Computed values

When Ta4WV intermetallic (space group P4/mmm, #123) is calculated with r2SCAN meta-GGA, the frequency of the lowest Γ-point optical mode (negative values denote imaginary frequencies) is 48.32 1/cm.

We ran rMS-RPBEl on CsRbS2 (space group Imm2) and found that its volume per atom is 45 Å³/atom.

We ran PET-OMAD-S (machine-learned potential) on ordered PbZnS1.5Se0.5 (space group R-3m, #166) (remark: without LO-TO splitting) and found that its top zone-centre optical mode is 264 1/cm.

We ran HISS on ordered Cd0.25Zn0.5Hg0.25S0.25Te0.75 (space group Amm2, #38) and found that its computed bandgap energy is 1.3 eV.

When ordered Cs0.5Rb0.5TlHgS2 (space group P2, #3) (+1% biaxial strain in (001), no Poisson relaxation) is calculated with Hartree-Fock, the computed Eg^dir is 7.261 eV.

We ran DFT (PBEsol) on CdGa2Se2 (cadmium gallium selenide) (space group R-3m, #166) and found that its reciprocal of the direction-averaged inverse hole effective mass is 0.498 m₀, its isotropic shear modulus μ (Hill approximation) is 9.61 GPa, its Young's modulus E in the Hill approximation is 25.22 GPa, its single-crystal elastic constant C11 is 68.91 GPa and its single-crystal elastic constant C12 is 17.85 GPa.

When ordered MgS0.2Te0.8 (space group R3m, #160) is calculated with HSE06 hybrid DFT, the frequency of the lowest Γ-point optical mode (negative values denote imaginary frequencies) is 28.63 1/cm.

When Pd2PtSn intermetallic (space group P4/mmm, #123) (-3% biaxial strain parallel to (001)) is calculated with vdW-DF2 (remark: without LO-TO splitting), the top zone-centre optical mode is 174 1/cm.

When zinc-blende aluminum nitride (shear strain of +2.4% between the [001] and [110] directions) is calculated with r2SCAN meta-GGA, the E_strained − E_unstrained is 3.684 meV per atom and the σ_shear is 4.717 GPa.

When HfZrN (hafnium zirconium nitride) (space group P3m1, #156) is calculated with DFT-LDA, the density of states within about 0.2 eV of the Fermi energy is 0.942 states/eV per atom and the ⟨vF⟩ is 2.679 10⁵ m/s.

We ran r2SCAN meta-GGA on Zn4PbSeTe4 (space group I4/mmm, #139) and found that its volume per atom is 25 Å³/atom.

When YOs2Al2B (yttrium osmium aluminum boride) (space group P4/mmm, #123) is calculated with DFT (PBEsol) (remark: without LO-TO splitting), the top zone-centre optical mode is 660 1/cm.

We ran r2SCAN meta-GGA on TiMo5CuAg intermetallic (space group Pmm2, #25) and found that its density of states within about 0.2 eV of the Fermi energy is 1.035 states/eV per atom.

When ordered Ga2S2Te0.5Se0.5 (space group Imm2, #44) is calculated with DFT-LDA, the isotropic shear modulus μ (Hill approximation) is 21.82 GPa, the Young's modulus E in the Hill approximation is 53.30 GPa, the highest Gamma-point phonon wavenumber of the calculated cell is 396.0 1/cm, the Voigt-Reuss-Hill Poisson ratio ν_VRH is 0.222, the vL (polycrystal) is 3.784 km/s and the polycrystalline transverse sound velocity is 2.263 km/s.

When ordered Mg0.5Cd0.5CN2 (space group R-3m, #166) ((1+1) SL) is calculated with vdW-DF, the volume per atom is 13 Å³/atom.

As measured, unstrained TiCo2Ge (Fm-3m) has a saturation moment per atom of 0.4975 μB (polycrystal, 2 K, SQUID-VSM saturation magnetization). We ran MS2 on TiCo2Ge (space group Fm-3m) (on the lattice of TiCo2Si) and found that its magnetization M is 0.5 Bohr magnetons per atom.